DFT results

- HgCdTe2 (space group #156), (11-20) facet, 6.9 Å thick: HSE03 electron affinity (EA) 3.73 eV
- MgCdSeTe (space group R3m), (11-20) surface, 4.4 Å film: HISS+SOC electron affinity (EA) 3.04 eV
- RhNaRb2Cl6 (space group #164), (11-20) facet, 10.4 Å thick: GGA-PBEsol electron affinity (EA) 4.30 eV
- SnPb2S3 (space group #71), (100) facet, 4.1 Å thick: LDA electron affinity (EA) 3.32 eV
- UO2Cl, freestanding sheet: r²SCAN electron affinity (EA) 5.88 eV
- calcium magnesium oxide, (010) thin film, roughly 9 Å in thickness, outermost Mg sites occupied by Cu: r²SCAN electron affinity (EA) 3.26 eV
- Zn3HgSSe3 (space group #8), (010) facet, 6.0 Å thick: EV93 electron affinity (EA) 3.50 eV
- CuCd2InS4 (space group I-42m), (100) surface, 11.3 Å film: HSE electron affinity (EA) 3.75 eV
- Th2S2SeH2, freestanding sheet: rev-vdW-DF2+U electron affinity (EA) 4.64 eV
- cadmium(II) sulfide (space group #59), (010) facet, 19.1 Å thick: SCAN electron affinity (EA) 4.41 eV; vs observed: CdS (P63mc): electron affinity 4.8 eV (single crystal, photoemission)
- WSTe (space group #44), freestanding sheet, thickness of 2 layers: r²SCAN electron affinity (EA) 3.78 eV
- La2NSeF (space group C2/m), (110) surface, 15.1 Å film: GGA-PBEsol electron affinity (EA) 2.30 eV
- Al2GaAs3 (space group #186), (10-10) facet, 10.4 Å thick: r2SCAN+SOC electron affinity (EA) 3.85 eV
- ReTl2Cl2Br4 (space group #12), (001) facet, 11.8 Å thick: SCAN+rVV10 (remark: not the ground state) electron affinity (EA) 4.67 eV
- barium hexafluorotitanate (space group #166), (11-20) facet, 3.7 Å thick: vdW-DF3-opt2 electron affinity (EA) 4.19 eV
- SnLi2K2Te4 (space group #42), (110) facet, 17.3 Å thick: r²SCAN electron affinity (EA) 4.17 eV
- NpLi2Na2O5 (space group #8), (010) facet, 9.0 Å thick: HSE electron affinity (EA) 1.73 eV
- MoWS3Se (space group #31), freestanding sheet, thickness of 2 layers: LDA (remark: doubtful) electron affinity (EA) 4.67 eV
- Al2GaPSb2 (space group #8), (010) facet, 6.3 Å thick: HSE electron affinity (EA) 4.77 eV
- SnCsF2Br (space group #8), (010) facet, 3.6 Å thick: r²SCAN electron affinity (EA) 2.20 eV
- AlGa2N2As (space group #44), (100) facet, 3.4 Å thick: r²SCAN electron affinity (EA) 3.63 eV
- La5PAs4 (space group #71), (010) facet, 9.1 Å thick: r²SCAN electron affinity (EA) 3.64 eV
- CaPS3, neutral Ca vacancy in a sheet, 40-atom cell: r²SCAN (remark: doubtful) electron affinity (EA) 6.95 eV
- CdHg2Zn2Se5 (space group I-4m2), (100) surface, 8.3 Å film: r²SCAN electron affinity (EA) 4.39 eV
- LuO2 (space group #12), (010) facet, 7.1 Å thick: LDA electron affinity (EA) 2.16 eV
- TlAcI, Tl(I)[0] defect in a sheet, supercell of 24 atoms: BEEF-vdW electron affinity (EA) 3.88 eV
- ScAgF4 (space group P21/c), (110) surface, 9.7 Å film: r²SCAN electron affinity (EA) 4.05 eV
- Re2SSe3 (space group #2), freestanding sheet, 1 monolayer: optB88-vdW electron affinity (EA) 4.11 eV
- GaInTe2, Pb(In) defect in a sheet, 1 of 9 replaced: r²SCAN (remark: doubtful) electron affinity (EA) 4.37 eV
- MnCd4S4Se (space group #82), (100) facet, 18.3 Å thick: HSE electron affinity (EA) 4.56 eV
- yttrium(III) oxide, (001) thin film, thickness t ≈ 13 Å: GGA-PBEsol electron affinity (EA) 1.57 eV
- AlGaNSb (space group #9), (010) facet, 7.5 Å thick: HISS+SOC electron affinity (EA) 3.45 eV